Computed values

Mg3Pt3Ga2 (Immm) | PET-OMat-S (machine-learned potential) | bulk modulus 99 GPa
VSCl (C2/m) | r2SCAN-L (remark: doubtful: the average over energy may be far from the value at the Fermi level itself, and can even change the other way) | density of states within about 0.2 eV of the Fermi level 0.618 states/eV per atom
Zn2AlO4 (I4/mmm) | DFT-r2SCAN | density of states within about 0.2 eV of the Fermi level 0.705 states/eV per atom
RbTlIn2Cl4 (P2/m) | DFT-PBEsol | volume 32.1 Å³ per atom
ilmenite-type zinc metasilicate, +2.4% uniaxial strain along [0001] | rigid-ion Morse (force field) | volume 9.2 Å³ per atom [experiment: unstrained ZnSiO3 (C2/c): volume 11.05 Å³/atom (diffraction)]
SiSSe (Pm) | rev-vdW-DF2 | calculated band gap 0.75 eV
BaPrAlO4 (Cmcm) | DFT-PBEsol | volume 13.2 Å³ per atom
LiCa2AgCl6 (R3), +1% biaxial strain in the (0001) plane | DFT-HSE06 | mean electron mass 0.48 electron masses